Calculated properties

rev-vdW-DF2 predicts that BaCu2Sn in R-3m has a mean atomic volume of 25 Å3/atom.
HSE06 hybrid DFT predicts that PtNi₄ in I4/m, #87 (-4.5% strain applied along the [110] axis) has a mean atomic volume of 12 Å3/atom.
PET-OMAD-S (machine-learned potential) gives LaGe₅ in Immm, #71 a mean atomic volume of 20 Å3/atom.
PET-MAD-S 1.6 (machine-learned potential) gives TlHCl2 in R-3m a mean atomic volume of 33 Å3/atom.
HSE06 hybrid DFT gives Ca₄ClF₇ in Pm, #6 a mean atomic volume of 16 Å3/atom.
Experiment gives GaS (P63/mmc) a volume of 21.57 Å³/atom (diffraction). MACE-MPA-0+D3(BJ) (machine-learned potential) gives 2H-gallium(II) sulfide a mean atomic volume of 21 Å3/atom.
GGA-PBEsol gives LiCaAs in P6₃/mmc, #194 a mean atomic volume of 20 Å3/atom.
vdW-DF-C09 gives SnSi₃ in P-4m2, #115 (at p = 0.5 GPa) a mean atomic volume of 24 Å3/atom.